Calculated properties

Q: What does r2SCAN+U+rVV10 give for titanium tin oxide (Ti3SnO8) (Cmmm, #65)?
A: The bulk modulus is 233 GPa.

Q: What does r2SCAN give for tetragonal CoMg2H5?
A: The bulk modulus is 77 GPa.

Task: estimate the HSE06 result for Ca10Si3O24S3F2 (P-6, #174).
Answer: calculated band gap 6.36 eV

Task: estimate the HSE06 result for CoAs2O6 (P-31m).
Answer: energy of formation -1.34 eV per atom

Task: estimate the r2SCAN result for vanadium manganese silicide (V2MnSi6) (C222, #21) (remark: the magnetic order is undecided).
Answer: net moment 0.11 μB per atom

Task: estimate the r2SCAN result for the (121) surface of Zr4Ir (I4/m).
Answer: work function 4.01 eV

Q: What does r2SCAN give for the (130) surface of vanadium chromium carbide (V2Cr2C3) (Cmcm, #63)?
A: The work function is 4.36 eV.

Task: estimate the r2SCAN+rVV10 result for the (211) surface of fluorite-type SrCl2 (Fm-3m).
Answer: surface energy 0.45 J/m²

Task: estimate the HSE06 result for ordered Cd0.2Zn0.8S (Imm2, #44).
Answer: calculated band gap 2.95 eV
Experimentally, Cd0.2Zn0.8S (alloy, F-43m) has a band gap of 3.25 eV (film, 190 nm, optical absorption).

Task: estimate the PBEsol+DMFT at 600 K with U = 6.2 eV, J = 0.76 eV and a fixed double counting, paramagnetic result for intermetallic CrGa4 (Pnnm, #58) (u: 6.2, j: 0.76, double counting: fixed, bands: pbesol, kelvin: 600).
Answer: paramagnet's gap by DMFT 0.0 eV, paramagnet's largest lasting local moment along one axis by DMFT 4.09 μB and largest instantaneous local moment along one axis by DMFT 4.221 μB

Q: What does r2SCAN+U give for Mg3MnO4 (I4/mmm)?
A: The bulk modulus is 163 GPa.

Task: estimate the r2SCAN result for rubidium scandium fluoride (Rb3ScF6) (Fm-3m, #225).
Answer: density 3.48 g/cm³, energy above competing phases 30 meV/atom and cohesive energy 4.67 eV/atom